DFT results

We ran AM05+SOC on TaTiB4 (space group Pmma) (2 + 2 superlattice) and found that its density of states N(E) averaged over approximately EF ± 0.4 eV is 0.243 states/eV per atom.
We ran PET-MAD-S 1.6 (machine-learned potential) on TaO (space group P4/nmm) (+1.2% uniaxial strain along [001]) and found that its volume per atom is 11.4 Å³ per atom. In the lab, unstrained TaO (Fm-3m) shows a volume of 10.81 Å³/atom (diffraction).
We ran r2SCAN on Lu2C3N6 (space group C2/m) and found that its Debye temperature (elastic) is 429.2 K.
We ran SCAN+rVV10 on SrSnPbTe3 (space group Imm2) and found that its E_f is -0.82 eV per atom.